In experiments on Ba2CoWO6 (Fm-3m), a = 8.103 Å (diffraction). According to DFT (PBEsol), double perovskite Ba2CoWO6 has a density ρ of 7.895 g/cm³, a ⟨d_NN⟩ of 2.131 Å, a unit-cell edge length a of 8.021 Å and a mean distance between the cobalt site and the 6 closest atoms of 2.073 Å.

At the DFT (PBEsol) level, MnNi5 (No. 12) shows a density ρ of 9.071 g/cm³, a ⟨d_NN⟩ of 2.449 Å, a unit-cell edge length a of 10.70 Å, a lattice constant b of 2.480 Å, a unit-cell edge length c of 4.945 Å and a conventional-cell β of 103.5 degrees.

In experiments on Xe (fcc, Fm-3m) at ambient pressure, the density is 3.78 g/cm³ (4 K). According to HSE06+D3, Xe (No. 229) (at 4 gigapascals) has a density ρ of 5.003 g/cm³, a ⟨d_NN⟩ of 3.840 Å and a minimum Xe–neighbor distance d_min of 3.840 Å.

According to r2SCAN+rVV10, Pd2Se3 (No. 166) has a density ρ of 7.611 g/cm³, a ⟨d_NN⟩ of 2.493 Å, a unit-cell edge length a of 3.753 Å, a unit-cell edge length c of 48.26 Å and a mean distance between the palladium site and the 6 closest atoms of 2.539 Å.

According to r2SCAN meta-GGA, GaAl2As3 (No. 156) has a density ρ of 4.224 g/cm³, a ⟨d_NN⟩ of 2.455 Å, a unit-cell edge length a of 4.012 Å, a unit-cell edge length c of 19.65 Å and a mean distance between the arsenic site and the 4 closest atoms of 2.457 Å.

At the r2SCAN meta-GGA level, Sr2LuInTe4 (No. 10) shows a density ρ of 5.794 g/cm³, a ⟨d_NN⟩ of 3.173 Å, a unit-cell edge length a of 7.820 Å, a lattice constant b of 4.598 Å, a unit-cell edge length c of 8.205 Å and a conventional-cell β of 108.6 degrees.

According to DFT (PBEsol), Tl2SnCl6 (No. 225) (+1.5% biaxial strain parallel to (001)) has a density ρ of 5.051 g/cm³, a ⟨d_NN⟩ of 2.673 Å, a shortest Cl–X distance (X in the first shell) of 2.431 Å, a maximum distance from Cl to its first-shell neighbors of 2.446 Å and a perpendicular strain ε_⊥ along the (001) normal of -1.601 %.

According to r2SCAN meta-GGA, Mo4SiC2P (No. 187) has a density ρ of 7.594 g/cm³, a ⟨d_NN⟩ of 2.248 Å, a unit-cell edge length a of 3.150 Å, a unit-cell edge length c of 11.88 Å and a mean distance between the molybdenum site and the 3 closest atoms of 2.138 Å.

At the r2SCAN meta-GGA level, Pb3CGe2 (No. 115) shows a density ρ of 7.920 g/cm³, a ⟨d_NN⟩ of 2.559 Å, a unit-cell edge length a of 4.223 Å, a unit-cell edge length c of 18.32 Å and a mean radius of the first coordination shell around the lead site of 2.565 Å.

According to r2SCAN meta-GGA, MgPd5Al2 (No. 139) has a density ρ of 8.604 g/cm³, a ⟨d_NN⟩ of 2.626 Å, a unit-cell edge length a of 4.086 Å, a unit-cell edge length c of 14.11 Å and a mean distance between the palladium site and the 12 closest atoms of 2.783 Å.

According to r2SCAN meta-GGA, Zn4S2SeTe (No. 121) has a density ρ of 4.928 g/cm³, a ⟨d_NN⟩ of 2.410 Å, a unit-cell edge length a of 5.647 Å, a unit-cell edge length c of 11.25 Å and a mean distance between the zinc site and the 4 closest atoms of 2.445 Å.

At the r2SCAN meta-GGA level, KAuH2S2 (No. 6) shows a density ρ of 4.205 g/cm³, a ⟨d_NN⟩ of 1.779 Å, a unit-cell edge length a of 4.208 Å, a lattice constant b of 4.490 Å, a unit-cell edge length c of 6.496 Å and a conventional-cell β of 103.5 degrees.

At the r2SCAN meta-GGA level, MoAl2 (No. 139) shows a density ρ of 5.467 g/cm³, a ⟨d_NN⟩ of 2.676 Å, a unit-cell edge length a of 3.220 Å, a unit-cell edge length c of 8.783 Å and a mean distance between the molybdenum site and the 8 closest atoms of 2.676 Å.

In the lab, TbRu2CP (Cmcm) shows a = 3.776 Å (on the paper's own axes). At the DFT (PBEsol) level, TbRu2CP (No. 63) shows a density ρ of 9.407 g/cm³, a ⟨d_NN⟩ of 2.115 Å, a unit-cell edge length a of 3.743 Å, a lattice constant b of 10.93 Å, a unit-cell edge length c of 6.972 Å and a mean distance between the terbium site and the 4 closest atoms of 2.606 Å.

At the DFT (PBEsol) level, Cd3ZnSe4 (No. 215) shows a density ρ of 5.593 g/cm³, a ⟨d_NN⟩ of 2.525 Å, a unit-cell edge length a of 5.975 Å and a mean distance between the selenium site and the 4 closest atoms of 2.589 Å.

At the r2SCAN meta-GGA level, ZrAgZn6 (P4/mmm) shows a density ρ of 7.877 g/cm³, a ⟨d_NN⟩ of 2.725 Å, a unit-cell edge length a of 4.179 Å, a unit-cell edge length c of 7.140 Å and a mean distance between the zirconium site and the 12 closest atoms of 2.849 Å.